Simulation summary

Crystal & Space group & Case & Method & Remark & Computed bandgap energy [eV] & expt. \\
\hline
Zn$_{2}$SeTe & P2/m & using the Mn$_{2}$SeTe cell parameters & DFT-r2SCAN & - & 0.00 & unstrained ZnSe0.5Te0.5 (alloy, F-43m): band gap 2.3 eV \\
β-Hg$_{2}$MoO$_{4}$ & P2$_{1}$/c & - & rev-vdW-DF2 & - & 1.80 & - \\
tetragonal YOCl & - & - & DFT-HSE06 & - & 6.55 & - \\
Pb$_{2}$ScVO$_{6}$ & Amm2 & - & LDA+U & - & 1.74 & - \\
Sn3SSeTe & P3m1 & - & DFT-HSE06 & doubtful: the step to a band edge, which was taken from another method's bands, may not hold here & 0.00 & - \\
HfZrN$_{2}$ & P4/mmm & - & DFT-PBE & - & 0.00 & - \\
MoSSe & P-6m2 & P-6m2-ordered, unlike-pair fraction 35% & GFN1-xTB (tight binding) & doubtful: it relaxed to a cell whose proportions differ from the given one's by over 8% & 0.00 & MoSSe (Janus 1H monolayer, P3m1): optical gap 1.75 eV (monolayer, 77 K, photoluminescence) \\
HfO2 & P42/nmc & -1.5% biaxial strain in the (001) plane & HSE06@PBE & - & 6.44 & unstrained HfO2 (phase not stated): band gap 5.9 eV \\